Computed values

PET-OMat-S (machine-learned potential) run on Ti4AlGeC2 [P-6m2] finished: lowest zone-centre optic mode frequency (negative when imaginary) = 99.32 cm-1
WC run on PbZn5S5Se [P3m1] finished: hole conductivity effective mass (directional harmonic mean) = 0.531 m_e
DFT (PBEsol) run on Ag4Au4Al [Cm], -1% biaxial strain in the (001) plane finished: volume per atom = 16.5 Å^3/atom
r2SCAN meta-GGA run on MgAl2B6 [P6/mmm] finished: formation energy = -0.13 eV atom⁻¹
DFT (PBEsol) run on Co3PtCu4 [P2/m] finished: density of states N(E) averaged over approximately EF ± 0.2 eV = 0.974 states/eV per atom, spin polarization ratio near the Fermi energy = -63.12 %, largest single-site spin moment (m_max) = 1.715 Bohr magnetons
DFT (PBEsol) run on PbB2O4 [Cccm] finished: Im(ñ) at 193 nm = 1.177
HSE06+D3 run on C4H12Cl2PtS2 [P2_1/c], at 1.5 GPa finished: computed band gap = 4.06 eV
DFT (PBEsol) run on Hf4MoSi3C8 [P3m1] (remark: doubtful) finished: lattice constant c = 22.49 angstrom
EAM (force field) run on Co2Al3 [I4/mmm] (remark: doubtful: it relaxed to a cell whose proportions differ from the given one's by over 8%) finished: volume per atom = 12.0 Å^3/atom
HSE06 hybrid DFT run on ScGa3C3 [P6_3/mmc] finished: computed lowest direct bandgap = 2.473 eV, hole conductivity effective mass (directional harmonic mean) = 0.365 m_e
DFT (PBEsol) run on BN [F-43m], +1% biaxial strain in the (111) plane finished: lattice constant a = 3.630 angstrom, crystallographic density Dx = 3.447 g cm⁻³, mean NN distance = 1.561 angstrom, shortest N–X distance (X in the first shell) = 1.561 angstrom, maximum first-shell N–neighbour separation r_max = 1.575 angstrom, relative change in the (111) interplanar spacing = -0.164 % [expt.: unstrained BN (cubic, F-43m): a = 3.616 Å (300 K); unstrained BN (cubic, zincblende, F-43m): density 3.48 g/cm³ (theoretical density)]
DFT (PBEsol) run on URuAl5 [P4/mmm] (remark: not the ground state) finished: elastic stiffness constant C13 = 75.34 GPa, elastic stiffness constant C33 = 212.5 GPa, elastic stiffness constant C44 = 89.41 GPa, largest single-site spin moment (m_max) = 1.452 Bohr magnetons, Poisson's ratio (Voigt–Reuss–Hill average) = 0.224, longitudinal sound speed in the polycrystalline material = 5.834 km s⁻¹
HSE12s run on RuCoCuAl [P4mm], +6.75% shear strain between [001] and [110] (remark: doubtful: the run may have ended in a false, metastable or unconverged electronic or spin state) finished: total magnetic moment per atom = 0.67 Bohr magnetons per atom
HSE06+D3(BJ) run on C28H22O2S4 [P21/c], at 1.5 GPa (remark: doubtful: the cell isn't fully relaxed) finished: computed band gap = 1.67 eV
PET-MAD-S 1.6 (machine-learned potential) run on Cd6S2Se3Te [Pm] finished: formation energy = -0.74 eV atom⁻¹
SevenNet-0 (machine-learned potential) run on Ba2Zr2S5 [P4/mmm] finished: lowest zone-centre optic mode frequency (negative when imaginary) = 38.40 cm-1
MS-B86bl run on La3Ru2Sn3 [C2/m] finished: density of states N(E) averaged over approximately EF ± 0.2 eV = 0.571 states/eV per atom
BEEF-vdW run on TaVPd10 [C2/m] finished: formation energy = -0.28 eV atom⁻¹
HSE06 hybrid DFT run on PbCdF4 [P4/mmm] finished: me* = 0.48 m_e
HSE06 hybrid DFT run on Co2B [P6_3/mmc], on the lattice of Pt2B finished: total magnetic moment per atom = 1.33 Bohr magnetons per atom [expt.: Co2B (I4/mcm): net moment 0.54 μB/atom (at a low temperature, by magnetometry, on a single crystal)]
r2SCAN meta-GGA run on TiIrRhAl [I-4m2], on the lattice of TiIrRhGa finished: mean NN distance = 2.656 angstrom, Al-site bond length averaged over the 12 nearest neighbours = 2.734 angstrom
PBEsol+DMFT run on Y3RuSn3Ge2 [P-62m] finished: max. long-lived d moment (PM state) = 0.053 Bohr magnetons, largest instantaneous d-shell moment m_inst = 1.436 Bohr magnetons, quasiparticle mass renormalisation = 1.025
r2SCAN meta-GGA run on TaCo2 [Fd-3m], no spin finished: density of states N(E) averaged over approximately EF ± 0.2 eV = 1.496 states/eV per atom
PET-OMat-S (machine-learned potential) run on Fe3Co2 [I4/mmm] finished: volume per atom = 11.4 Å^3/atom